Computed values

According to DFT-PBE, a (11-20)-oriented surface of trigonal SnSi2Ge3 (P3m1) (slab thickness 8.2 Å, H-passivated) has a z_max − z_min of the non-H nuclei in the slab of 6.525 Å and a smallest separation between two non-hydrogen atoms of 2.374 Å.
According to PET-OMat-S (machine-learned potential), tetragonal Fe5Co2Ni3 (P4/mmm) has a B0 of 155 GPa.
At the DFT-r2SCAN level, the V_In[0] defect (site 1 of 3) in trigonal InGaN2 (P3m1) (supercell size: 36 atoms, reference: pure elements) (remark: doubtful: it includes the strain energy of another functional's geometry) shows a formation energy E_f of 6.1 eV.
According to DFT-PBEsol, WTiC2 (P-6m2) has an electronic density of states near the Fermi level (within about 0.4 eV) of 0.377 states/eV per atom.
According to DFT-HSE06, the V_Hf[0] defect in a sheet of hafnium disulfide (36-atom supercell) (remark: doubtful: the step to a band edge, which was taken from another method's bands, may not hold here) has a calculated largest gap near EF of 1.179 eV and a calculated HOMO-LUMO energy gap ΔEHL of 0.000 eV.
According to DFT-PBEsol, a (11-20)-oriented surface of rhombohedral Ti2CO (R-3m) (7.5 Å thick film) has a surface energy per unit area of 2.9 J/m2.
At the PBE+D3(BJ) level, the As_Se defect (site 1 of 2) in trigonal HfSeS (P-3m1) (substitution level 1/16) (remark: doubtful) shows a net magnetic moment of the simulation cell (spin only) of 0.440 Bohr magnetons and a largest single-site spin moment (m_max) of 0.088 Bohr magnetons.
At the PET-OMat-S (machine-learned potential) level, rhombohedral InAl4P3As2 (R3m) shows a B0 of 71 GPa.
According to DFT-r2SCAN, rock-salt lead selenide (Fm-3m) has a calculated band-gap energy of 0.7 eV. Experimentally, it has a band gap of 0.27 eV (halite).
According to PBE+D3(BJ), a freestanding sheet of ε-indium monoselenide (P-6m2) (1 ML) has a cleavage energy of 0.3 J/m2.
According to PW91, triclinic Zn4SnGeSi2N8 (P1) has a volume per atom of 12 Å3/atom.
At the DFT-PBEsol level, cubic RbNa3F4 (Pm-3m) shows a calculated band-gap energy of 4.7 eV.
At the DFT-PBE level, a (0001)-oriented surface of rh-indium(III) oxide (9.8 Å thick film) shows an E_vac − E_CBM of 5.0 eV. In experiments on In2O3 (Ia-3), the electron affinity is 4.5 eV.
At the DFT-PBEsol level, a (010)-oriented surface of orthorhombic TaNb (Cmmm) (18.5 Å thick film) shows an average nearest-neighbor distance ⟨dNN⟩ of 2.795 Å, a height difference between the highest and lowest nuclei in the film of 16.07 Å and a separation of the closest pair of atoms of 2.758 Å.
According to DFT-r2SCAN, a (010)-oriented surface of orthorhombic palladium monogermanide (7.0 Å thick film) has an electronic density of states near the Fermi level (within about 0.4 eV) of 0.400 states/eV per atom.
According to DFT-PBE, tetragonal iron (I4/mmm) has an a-axis length of 2.421 Å and a unit-cell edge length c of 3.681 Å.
According to DFT-PBE, a (10-10)-oriented surface of hexagonal hafnium nitride (P63/mmc) (8.1 Å thick film) (remark: doubtful: it includes the strain energy of another functional's geometry) has a surface energy per unit area of 2.2 J/m2.
According to DFT (LDA), a film, in (001) orientation, of vanadium disilicide (with a thickness of about 10 Å) has a vacuum work function of 4.4 eV.
At the DFT-PBE level, tetragonal Pb3ZrTi2O9 (P4mm) shows an a-axis length of 3.919 Å and a unit-cell edge length c of 14.06 Å.
According to DFT-PBEsol, BiSeCl (Pnma) has a volume per atom of 31 Å3/atom.
At the DFT-PBE level, hexagonal germania (P6322) shows a volume per atom of 18 Å3/atom. In experiments on GeO2 (P42/mnm), the volume is 9.21 Å³/atom (diffraction).
According to DFT-PBE, Pb2Si3Ge5 (I-4m2) has an electronic density of states near the Fermi level (within about 0.4 eV) of 0.104 states/eV per atom.
At the PBE0 level, the Hf_La defect in tetragonal LaLiOS (P4/nmm) (25% Hf doping) (remark: doubtful: the k-mesh, or the interpolation on it, may be too coarse) shows a net magnetic moment of the simulation cell (spin only) of 0.500 Bohr magnetons and a largest single-site spin moment (m_max) of 0.123 Bohr magnetons.
According to PBE+D3(BJ), trigonal vanadium diselenide (P-3m1) (remark: not the ground state) has an electronic density of states near the Fermi level (within about 0.2 eV) of 0.690 states/eV per atom, an avg. Fermi velocity vF of 3.274 10⁵ m/s, a spin polarization ratio near the Fermi energy of -0.01 % and a largest single-site spin moment (m_max) of 0.359 Bohr magnetons.
At the PBE+D3(BJ) level, a freestanding sheet of monoclinic TiSnS4 (Cm) (1 ML) shows a cleavage energy of 0.4 J/m2.
At the PET-OMat-S+D3(BJ) (machine-learned potential) level, a freestanding sheet of monoclinic As4S3Se3 (Cm) (1 ML) shows an enthalpy of formation of -0.1 eV atom⁻¹.
According to DFT-PBEsol, a film, in (11-20) orientation, of niobium nitride (with a thickness of about 9 Å) has a calculated band-gap energy of 0.0 eV.
According to WC, D022 NbGa3 has an electronic density of states near the Fermi level (within about 0.2 eV) of 0.165 states/eV per atom.
According to DFT-PBEsol, CoB (Pnma) has an a-axis length of 5.079 Å, a cell parameter along the b axis of 3.050 Å and a unit-cell edge length c of 3.882 Å. Measurements on it find a = 5.243, b = 3.037, c = 3.948 Å (diffraction, on the paper's own axes).
According to DFT-r2SCAN, a (010)-oriented surface of monoclinic Ba2BiTaO6 (12.2 Å thick film) has a calculated Eg^dir of 2.944 eV. Experimentally, Ba2BiTaO6 (R-3) has a band gap of 3.2 eV (film, 40 nm, optical absorption).
At the revPBE level, the Si_Sb defect in tetragonal In3As2Sb (I-4m2) (substitution level 1/5) (remark: doubtful) shows a net magnetic moment of the simulation cell (spin only) of 0.373 Bohr magnetons and a largest single-site spin moment (m_max) of 0.070 Bohr magnetons.
At the revPBE+D3(BJ) level, a sheet of SbAsI6 (R3) (1 layer) shows an E_vac − E_CBM of 3.8 eV.